Within DFT (PBEsol), TaAgCu2 (P4/mmm) is found to have an elastic constant C13 of 147.1 GPa, an elastic constant C33 of 181.1 GPa, an elastic constant C44 of 88.09 GPa, a Drude plasma energy (mean over directions) of 5.869 eV, a Drude plasma energy (in the basal plane) of 6.413 eV and a Drude plasma energy (along c) of 4.592 eV.
Mg6In2N (P4/mmm) was studied in DFT-LDA, where its volume equals 18 Å³ per atom.
Within DFT (PBEsol), ordered Mg₀.₂₅Zn₀.₇₅O (No. 215) (at p = 2 GPa) is found to have a lowest optical phonon at the zone centre (negative if imaginary) of 124.1 cm⁻¹, a mean lattice thermal conductivity at 300 K of 33.03 W/(m K) and a mean lattice thermal conductivity at 300 K with a single isotope of each element of 36.34 W/(m K).
Al₂CdS₄ (No. 166) was studied in MACE-MPA-0+D3(BJ) (machine-learned potential), where its lowest optical phonon at the zone centre (negative if imaginary) equals 53.45 cm⁻¹.
Within DFT (PBEsol), BaNiSbSn (No. 63) is found to have an energy of formation of -0.6 eV per atom.
O₄Sc₂Sr (No. 62) was studied in hybrid DFT (HSE06), where its volume equals 12 Å³ per atom.
HfCl3Br (Pmn21) was studied in B3LYP, where its calculated band gap equals 5.9 eV.
SeTa₂ (No. 129) (under uniaxial strain of +1.6% in the [100] direction) was studied in r²SCAN+D3(BJ), where its lattice constant c equals 9.876 Å, its density equals 12.99 g/cm³, its mean distance to the nearest neighbour equals 2.721 Å, its shortest distance from Ta to its first shell of neighbours equals 2.671 Å, its longest distance from Ta to its first shell of neighbours equals 3.417 Å and its mean transverse strain equals -0.510 %. In the lab, unstrained SeTa2 (P4/nmm) shows a = 3.375, c = 9.832 Å (diffraction).
As₂HfIr₂Zr (No. 115) was studied in hybrid DFT (HSE06), where its calculated band gap equals 0.7 eV.
ClN₂Sr₂ (No. 15) (under biaxial strain of -2% in the (001) plane) was studied in hybrid DFT (HSE06), where its calculated band gap equals 0.0 eV.
Within optB86b-vdW, hexagonal perovskite BaNiO₃ (under biaxial strain of -0.75% in the (10-10) plane) is found to have a volume of 13 Å³ per atom. In the lab, unstrained BaNiO3 (P63/mmc) shows a volume of 13.20 Å³/atom (diffraction).
NZnZr₂ (No. 166) was studied in PET-OMat-S (machine-learned potential), where its lowest optical phonon at the zone centre (negative if imaginary) equals 118.2 cm⁻¹.
NbWVC3 (Cm) was studied in DFT (r2SCAN), where its energy of formation equals -0.2 eV per atom.
Within rev-vdW-DF2, CuFePd₂ (No. 123) (ε = +1.5% along [001], all other strain components zero) is found to have a density of states within about 0.2 eV of the Fermi level of 0.703 states/eV per atom, a mean Fermi velocity of 4.339 10⁵ m/s, a spin polarisation near the Fermi level of -52.52 %, a largest spin moment on one atom of 2.964 μB, an energy relative to the unstrained cell of 1.781 meV/atom and a uniaxial stress, positive in tension of 3.012 GPa.
Within DD-RSH-CAM, Br₄LiNaSr (No. 8) (at p = 1 GPa) is found to have a calculated smallest direct gap of 7.314 eV.
Al₆CuRh (No. 123) was studied in OFR2, where its density of states within about 0.2 eV of the Fermi level equals 0.396 states/eV per atom.
La₂SrZn₃ (No. 123) was studied in r²SCAN+SOC (remark: doubtful: it includes the strain energy of another functional's geometry), where its energy of formation equals -0.3 eV per atom.
SnZr₃ (No. 194) was studied in DFT (r2SCAN), where its density equals 7.299 g/cm³, its mean distance to the nearest neighbour equals 3.137 Å, its lattice constant a equals 6.312 Å, its lattice constant c equals 5.174 Å and its mean distance from the Sn site to its 12 nearest neighbours equals 3.156 Å.
ordered Ag₂Te₀.₅Se₂.₅ (No. 87) was studied in DFT (PBEsol) (remark: without LO-TO splitting), where its top optical phonon equals 176 cm⁻¹.
Within WC, CsCl-type AlRu is found to have a density of states within about 0.2 eV of the Fermi level of 0.799 states/eV per atom and a mean Fermi velocity of 5.548 10⁵ m/s.
Au₂Se₄SiZn (No. 82) was studied in GW (G₀W₀@r²SCAN), where its calculated smallest direct gap equals 0.698 eV.
Al₂SSe₂ (No. 8) was studied in DFT-LDA (remark: doubtful), where its mean electron mass equals 0.23 electron masses.
Within DFT (PBEsol), Ge₂HfO₈Zr (No. 8) is found to have a volume of 12 Å³ per atom.
FeLiO₆Zr₂ (No. 146) was studied in vdW-DF-cx+U, where its largest spin moment on one atom equals 4.287 μB.